Calculated properties

Experiment gives CdCr2Se4 (Fd-3m) a bulk modulus of 81 GPa (powder, 300 K, synchrotron XRD in helium). We ran PBE+D3 on spinel CdCr2Se4 [Fd-3m] (remark: D3 may have made this false) and found that its bulk modulus is 75 GPa.
In experiments on NiCl2 (R-3m), the band gap is 4.7 eV. We ran r2SCAN0 on CdCl2-type nickel(II) chloride and found that its calculated least direct gap is 6.04 eV.
Experimentally, Al2Ca (Fd-3m) has a = 8.02 Å (C15 Laves). When C15 Al₂Ca is calculated with HSE06+D3, the lattice constant a is 7.866 Å.
Experiment gives MnPSe3 (R-3) a band gap of 2.29 eV (295 K, optical transmission). We ran LC-ωPBE on manganese phosphorus triselenide [R-3] (on the r2SCAN+rVV10 structure) and found that its calculated band gap is 7.20 eV.
When InKS₂ [C2/c] is calculated with revPBE, the calculated band gap is 2.07 eV.
When wolframite-type zinc tungstate is calculated with HSEsol, the elastic constant C33 is 314 GPa, the elastic constant C44 is 72.6 GPa and the elastic constant C66 is 28.9 GPa.
When 1T-VSe2 [P-3m1] is calculated with rev-vdW-DF2, the spin moment of V is 0.56 μB.
In the lab, FeBiBa2S5 (Pnma) shows a band gap of 1.28 eV (orthorhombic Pnma, powder, UV-vis-NIR absorption). When FeBiBa₂S₅ [Pnma] is calculated with B3LYP, the calculated least direct gap is 2.70 eV.